Relaxed structures from a DFT study of interstitial Cu in TeO2 (P41212)

They can include metastable forms and reference structures, such as a clean host or a free molecule. Learned potentials proposed many of the starting structures, and made any amorphous part.

A periodic cell (CuO32Te16, charge +1), relaxed in r2SCAN with forces of up to 0.28 eV/Å left:
49
Lattice="-9.6885 0 0 0 -9.6885 0 -4.8443 -4.8443 7.7035" pbc="T T T"
Te -9.578 -9.529 0.004
Cu -4.778 -6.94 0.003
Te -4.563 -0.101 0.015
O -7.94 -5.953 0.506
O -2.984 -1.205 0.479
O -8.01 -1.118 0.534
O -3.193 -6.056 0.632
O -4.122 -8.541 1.382
O -9.041 -8.372 1.396
O -9.068 -3.548 1.416
O -4.187 -3.438 1.437
Te -7.449 -7.108 1.912
Te -7.459 -2.265 1.924
Te -2.452 -7.129 2
Te -2.496 -2.294 1.983
O -10.934 -10.355 2.428
O -6.109 -10.386 2.409
O -10.958 -5.503 2.401
O -6.088 -5.54 2.435
O -3.639 -11.388 3.346
O -8.56 -6.547 3.33
O -8.54 -11.435 3.378
O -3.627 -6.659 3.399
Te -5.021 -9.816 3.828
Te -9.847 -4.956 3.839
Te -4.967 -5.008 3.838
Te -9.839 -9.84 3.881
O -6.645 -8.555 4.334
O -11.538 -3.682 4.276
O -11.456 -8.516 4.383
O -6.57 -3.739 4.366
O -10.437 -10.979 5.25
O -5.532 -10.972 5.232
O -5.468 -6.162 5.243
O -10.417 -6.087 5.22
Te -12.1 -12.272 5.705
Te -7.1 -7.374 5.73
Te -12.07 -7.333 5.705
Te -7.104 -12.27 5.751
O -13.337 -4.181 6.238
O -13.251 -8.962 6.295
O -8.504 -8.907 6.289
O -8.405 -4.25 6.277
O -10.969 -12.91 7.09
O -6.013 -12.761 7.201
O -6.024 -7.97 7.156
O -10.917 -7.74 7.196
Te -14.401 -9.52 7.685
Te -9.714 -9.249 7.678

A periodic cell (CuO32Te16, charge -1), relaxed in r2SCAN with forces of up to 0.32 eV/Å left:
49
Lattice="-9.6885 0 0 0 -9.6885 0 -4.8443 -4.8443 7.7035" pbc="T T T"
Te -4.711 -9.556 0.004
Te -9.563 -4.71 0.042
O -2.796 -5.935 0.394
Cu -5.634 -6.236 0.462
O -7.95 -1.076 0.59
O -7.991 -6.033 0.65
O -3.309 -1.177 0.699
O -4.186 -8.231 1.254
O -9.189 -8.369 1.373
O -9.032 -3.511 1.415
Te -2.465 -7.081 1.833
Te -7.388 -2.279 1.927
Te -7.573 -7.274 2.021
O -4.426 -3.741 2.127
Te -2.557 -2.252 2.082
O -10.943 -10.517 2.399
O -5.951 -10.382 2.413
O -10.858 -5.51 2.411
O -6.109 -5.743 2.493
O -3.594 -6.504 3.221
O -8.406 -11.382 3.395
O -8.59 -6.619 3.469
O -3.544 -11.344 3.591
Te -4.893 -4.873 3.657
Te -9.78 -9.812 3.945
Te -4.952 -9.776 3.886
Te -9.858 -4.963 3.9
O -6.5 -8.423 4.219
O -6.602 -3.632 4.232
O -11.56 -3.746 4.322
O -11.44 -8.566 4.434
O -10.448 -11.143 5.083
O -5.602 -10.866 5.28
O -10.441 -6.067 5.294
O -5.622 -6.09 5.358
O -8.689 -9.301 5.615
Te -7.155 -12.276 5.697
Te -12.049 -12.227 5.706
Te -7.023 -7.325 5.682
Te -11.996 -7.413 5.807
O -8.413 -4.275 6.262
O -13.235 -4.196 6.336
O -13.215 -9.052 6.369
O -6.005 -12.872 7.068
O -10.869 -12.761 7.115
O -6.056 -8.113 7.117
O -10.855 -7.813 7.244
Te -9.167 -9.158 7.59
Te -14.437 -14.423 7.66

A periodic cell (CuO32Te16, charge +3), relaxed in DD-RSH-CAM:
49
Lattice="-9.6885 0 0 0 -9.6885 0 -4.8443 -4.8443 7.7035" pbc="T T T"
Te -9.481 -4.679 0.018
Cu -4.807 -6.936 0.292
O -2.957 -1.135 0.515
O -8.001 -5.932 0.605
O -8.028 -1.018 0.612
O -3.258 -6.008 0.768
O -4.157 -8.494 1.182
O -9.147 -8.302 1.383
O -9.05 -3.482 1.357
O -4.259 -3.308 1.356
Te -7.604 -7.174 1.947
Te -7.503 -2.222 1.908
Te -2.497 -2.239 1.971
Te -2.386 -7.028 2.068
O -5.964 -5.669 2.327
O -6.102 -10.426 2.417
O -10.953 -10.457 2.493
O -10.921 -5.514 2.461
O -3.659 -11.4 3.312
O -8.544 -11.427 3.372
O -8.522 -6.539 3.419
O -3.559 -6.645 3.456
Te -5.009 -5.023 3.745
Te -4.995 -9.946 3.796
Te -9.846 -9.926 3.896
Te -9.879 -4.962 3.949
O -6.601 -8.584 4.322
O -6.548 -3.798 4.264
O -11.44 -8.558 4.388
O -11.449 -3.686 4.377
O -5.588 -11.061 5.162
O -10.514 -6.131 5.214
O -5.563 -6.13 5.186
O -10.377 -10.968 5.318
Te -12.108 -7.404 5.644
Te -7.046 -12.358 5.658
Te -6.968 -7.434 5.676
Te -12.045 -12.297 5.765
O -8.532 -8.58 6.217
O -8.468 -4.347 6.192
O -13.258 -9.009 6.298
O -13.264 -4.134 6.311
O -6.006 -12.851 7.087
O -6.018 -7.979 7.122
O -10.944 -12.82 7.173
O -10.999 -7.829 7.169
Te -9.665 -9.074 7.609
Te -14.39 -14.346 7.696
Te -9.386 -4.995 7.661
